Simulation summary

formula  symmetry  functional  heat of formation [eV/atom]  experiment
Na2Ti3O7  P21/m, no. 11  r2SCAN meta-GGA  -3.02  formation enthalpy = -3.007 eV/atom (298 K, Kubaschewski's thermochemical tables)
Nb6PdPt  Pm-3  DFT (PBEsol)  -0.30  -
Y4SbTe3  I4/mmm, no. 139  r2SCAN+rVV10  -1.54  -
HoCu4Al8  I4/mmm, no. 139  r2SCAN meta-GGA  -0.34  -
Y3Ni2Cu9  Immm, no. 71  r2SCAN meta-GGA  -0.19  -
BiThTe  P4/nmm  r2SCAN+rVV10  -1.09  -
AgAlSnTe4  I-4, no. 82  DFT (PBEsol)  -0.21  -
CaNi4As3  Pnma, no. 62  r2SCAN meta-GGA  -0.54  -
Sr3Ni2O6  I4/mmm, no. 139  r2SCAN meta-GGA  -2.17  -
C14H9N2Cl  P21, no. 4  r2SCAN+D4  0.02  -
ScIr2B2  I4/mmm, no. 139  r2SCAN meta-GGA  -0.77  -
Sc2GeO2  I4/mmm, no. 139  r2SCAN meta-GGA  -2.56  -
Ba3AsP2  P-62m  r2SCAN+rVV10  -1.25  -
La3Co2Sn7  Cmmm, no. 65  r2SCAN meta-GGA  -0.55  -
CuGeAsTe  Pmn21, no. 31  r2SCAN+rVV10  -0.07  -
NiAsO3  P1, no. 1  r2SCAN+U  -1.34  -
Cr3NbS8  R-3m, no. 166  r2SCAN meta-GGA  -0.86  -
altaite (PbTe)  -  r2SCAN+rVV10  -0.49  formation enthalpy = -0.366 eV/atom (298 K)
Ba2ZnAs2  Ibam, no. 72  r2SCAN meta-GGA  -1.17  -
Ca5P3H  P63/mcm, no. 193  r2SCAN+rVV10  -1.28  -
beta-ZnMoO4  -  r2SCAN meta-GGA  -1.98  ZnMoO4 (P-1): formation enthalpy = -1139.7 kJ/mol, or -1.9687 eV/atom
MnGa  I41/amd  DFT (PBEsol)  -0.04  -
Ti6PdGe  Pm-3, no. 200  r2SCAN meta-GGA  -0.40  -
Li2NbO3  Immm  r2SCAN meta-GGA  -2.54  -
ZrCoGe2  P4/nmm  r2SCAN meta-GGA  -0.50  -
rutile GeO2  P42/mnm, no. 136  HSE06 hybrid DFT  -1.70  formation enthalpy = -580.1 kJ/mol (298.15 K)
TiFe14Al  Cmmm, no. 65  r2SCAN meta-GGA  -0.08  -
wurtzite GaP  P63mc  r2SCAN meta-GGA  -0.52  GaP (zincblende, F-43m): formation enthalpy = -102.5 kJ/mol (300 K)
LiBaH3  Pm-3m, no. 221  r2SCAN meta-GGA  -0.63  -
Dy3CrS6  Pnnm  r2SCAN meta-GGA  -2.07  -
CdAl4P4Se  R3m, no. 160  r2SCAN meta-GGA  -0.72  -
FeTiO3  P-1, no. 2  r2SCAN+U  -2.59  FeTiO3 (ilmenite, R-3): formation enthalpy = -1232 kJ/mol (298 K)